Calculated properties

Q: What does PBEsol give for paraelectric lithium metaniobate (under 12 GPa pressure)?
A: The orientationally averaged effective hole mass (harmonic average) is 0.776 m_0.

Task: estimate the PET-OMAD-S+D3(BJ) (machine-learned potential) result for In6As3SbP2 (P31m) (-3% uniaxial strain along [0001]).
Answer: energy relative to the unstrained structure 7.161 meV atom⁻¹ and stress along the uniaxial loading direction (positive for tension) -2.789 GPa

Q: What does HSE06@PBE give for monoclinic InGaO3 (Cm) (+1.6% [001] uniaxial strain)?
A: The calculated minimum direct energy gap is 2.797 eV.
Experiment gives unstrained InGaO3 (β-Ga2O3 type, C2/m) a band gap of 3.3 eV (approximate).

Q: What does PBE give for trigonal YScGaN3 (P3m1)?
A: The orientationally averaged effective hole mass (harmonic average) is 0.669 m_0.

Q: What does PET-OMat-S (machine-learned potential) give for WMoO6 (Cmmm) (at 10 GPa)?
A: The cell volume per atom is 14.6 Å³ per atom.

Q: What does PBE give for orthorhombic VNb2CN2 (Immm) (remark: doubtful)?
A: The density of states within about 0.2 eV of the Fermi energy is 0.571 states/eV per atom.

Task: estimate the EAM (force field) result for monoclinic Fe3CoNi8 (P2/m).
Answer: lowest zone-centre optic mode frequency (negative when imaginary) 81.48 cm-1

Q: What does r²SCAN give for orthorhombic Nd2NiO4 (Fmmm) (under 5 GPa pressure)?
A: The largest atomic spin magnetic moment is 2.890 μB.
Measurements on Nd2NiO4 (P42/ncm) find an ordered moment of 3.2 μB (for Nd, at 1.5 K, by neutron diffraction, on a polycrystal).